First-principles data

With BLYP, we obtain for SnSi5 (Imm2) (at a pressure of 1.5 GPa) a reciprocal of the direction-averaged inverse hole effective mass of 0.174 mₑ. With PBE, we obtain for Ta3WMo3 (R3m) (biaxial ε_∥ = -2.25%, (0001) plane) (remark: doubtful: the k-mesh, or the interpolation on it, may be too coarse) an average DOS within approximately ±0.2 eV of the Fermi level of 0.470 states/eV per atom. Calculations on In3PAsSb (Imm2) with r2SCAN (remark: without LO-TO splitting) yield a highest optical phonon frequency at Γ of 289 cm-1. With PBE0, we obtain for ZnTe (uniaxial [001] strain of +1.6%) a theoretical smallest valence-to-conduction band gap at the same k-point of 2.437 eV. In experiments on unstrained ZnTe (cubic, F-43m), the band gap is 2.26 eV (300 K). With LDA, we obtain for PdTe2 (P-3m1) an average volume per atom of 23 A^3/atom. In experiments on PdTe2 (P-3m1), the volume is 23.90 Å³/atom (113 K, diffraction). With PET-OMat-S+D3(BJ) (machine-learned potential), we obtain for argutite (GeO2) (applied [100]–[001] shear of +6.75%) an E_strain of 18.70 meV atom⁻¹ and a tangential stress of 9.106 GPa. With HSE06@PBE, we obtain for Bi2Sb2Se3Te3 (Cm) (uniaxial [010] strain of -2%) a theoretical smallest valence-to-conduction band gap at the same k-point of 0.429 eV. Calculations on RuCu3Al8 (C2) with MACE-MPA-0 (machine-learned potential) yield a formation energy from the elements of -0.3 eV/atom. With r2SCAN, we obtain for Li4Nb3Mn3Te2O16 (Cm) (remark: not the ground state; doubtful) an electron effective mass m* of 4.42 mₑ. Calculations on PNbS4 (I-4) (-2% biaxial strain in the (001) plane) with r2SCAN yield an E_strain of 0.754 meV atom⁻¹ and a mean in-plane normal stress in the tension-positive convention of -0.227 GPa. Calculations on HfRuP (P-62m) (biaxial ε_∥ = -2%, (11-20) plane) with PBEsol yield an average DOS within approximately ±0.2 eV of the Fermi level of 0.565 states/eV per atom and a mean in-plane normal stress in the tension-positive convention of -8.604 GPa. With PBE, we obtain for Cd2SnGeO6 (R3) an electron effective mass m* of 0.16 mₑ. With PBEsol, we obtain for Ta2WC3 (C2/m) (biaxial ε_∥ = -0.5%, (001) plane) a cell parameter a of 13.51 angstrom, a b of 3.104 angstrom, a lattice parameter c of 6.241 angstrom, a D_calc of 15.15 g cm⁻³, a mean nearest-neighbour distance of 2.187 angstrom and a smallest first-neighbour distance of carbon of 2.184 angstrom. Calculations on SnGeSi8 (R3m) (biaxially strained by +1.5% in the (0001) plane, cell otherwise fixed) with HSE06 (remark: doubtful: the step to a band edge, which was taken from another method's bands, may not hold here) yield a theoretical bandgap energy of 0.7 eV. With PET-OMat-S (machine-learned potential), we obtain for YLi2B2C (I4/mmm) a bulk elastic modulus of 80 GPa. With PBEsol, we obtain for CoAgCu (P3m1) (biaxial ε_∥ = -3%, (0001) plane) (remark: doubtful) an E_strain of 30.58 meV atom⁻¹ and a mean in-plane normal stress in the tension-positive convention of -12.56 GPa. Calculations on Ba3ZrTi2O9 (Pmm2) (at 16 GPa) with r2SCAN yield a first-shell Zr bond distance (max.) of 2.088 angstrom and a ΔV/V_0 of -8.495 %. With MACE-MPA-0 (machine-learned potential), we obtain for Zn3SSe2 (I-4m2) (under uniaxial strain of -3% in the [001] direction, other dimensions fixed) a lowest Γ-point phonon frequency excluding acoustic modes (imaginary reported as negative) of 63.66 cm-1. With PBE, we obtain for a sheet of WVS2Te2 (biaxial in-plane strain ε = -1.5%) a mean nearest-neighbour distance of 2.480 angstrom, a thickness d from the bottommost to the topmost atom of 3.332 angstrom, a smallest first-neighbour distance of tungsten of 2.380 angstrom and a first-shell W bond distance (max.) of 2.408 angstrom. Calculations on MoCo2Al (Fm-3m) (uniaxial [001] strain of +3%) with PBEsol yield an average DOS within approximately ±0.2 eV of the Fermi level of 0.983 states/eV per atom, an average Fermi velocity of 2.340 10⁵ m/s, a DOS spin polarization near E_F of -14.93 % and a largest local spin magnetic moment μ_spin of 0.913 μ_B. Calculations on HgCd3S2Se2 (P3m1) (biaxially strained by +2% in the (0001) plane, cell otherwise fixed) with LDA yield a theoretical bandgap energy of 0.0 eV. Calculations on Cu3NbSe2S2 (Cmm2) (biaxial ε_∥ = +0.5%, (001) plane) with LDA yield a theoretical bandgap energy of 1.4 eV. Calculations on nitratine (NaNO3) (applied [0001]–[11-20] shear of +0.75%) with PET-OMAD-S+D3(BJ) (machine-learned potential) yield an E_strain of 0.033 meV atom⁻¹ and a tangential stress of 0.129 GPa. With PBE, we obtain for Ag3CdNiSe4 (P-43m) (AFM, alternating (111) planes) a magnetization M of 0.0 μB/atom. With PBEsol, we obtain for a sheet of In2GaSe3 (+0.5% uniaxial strain along a shortest lattice vector) an electron effective mass m* of 0.17 mₑ. With PBEsol, we obtain for NiAgCu2 (P21/m) (-3% biaxial strain in the (010) plane) a cell parameter a of 4.410 angstrom, a b of 2.735 angstrom, a lattice parameter c of 8.241 angstrom, a D_calc of 9.979 g cm⁻³, a mean nearest-neighbour distance of 2.458 angstrom and a smallest first-neighbour distance of silver of 2.589 angstrom. With r2SCAN, we obtain for Mg3CdGe2Si2N8 (P1) (lattice fixed to that of Mg3ZnGe2Si2N8) a mean nearest-neighbour distance of 1.840 angstrom and a ⟨d⟩ from the Cd site to its 4 NNs of 2.196 angstrom. Calculations on ZnGeN2 (R3m) (at a pressure of 12 GPa) with HSE06 yield a theoretical smallest valence-to-conduction band gap at the same k-point of 0.723 eV. In experiments on ZnGeN2 (Pna21) at ambient pressure, the band gap is 3.2 eV. Calculations on Sc5Al3N8 (P2/m) (ordered Pm structure with 54% unlike-atom pairs) with PBE+D2 (remark: doubtful: it includes the strain energy of another functional's geometry) yield a relative energy vs. the Pm ordering with 33% heteroatomic pairs of 53.54 meV atom⁻¹. With SevenNet-0 (machine-learned potential), we obtain for NaCd2 (Fd-3m) an average volume per atom of 25 A^3/atom. With PBEsol, we obtain for fluorite-type LuH2 (Fm-3m) (remark: without LO-TO splitting) a highest optical phonon frequency at Γ of 1208 cm-1. As measured, it has a highest zone-centre phonon of 1200 cm⁻¹ (powder, Raman spectroscopy). Calculations on SnGeSe2 (R-3m) with PET-OMat-S (machine-learned potential) yield an average volume per atom of 25 A^3/atom.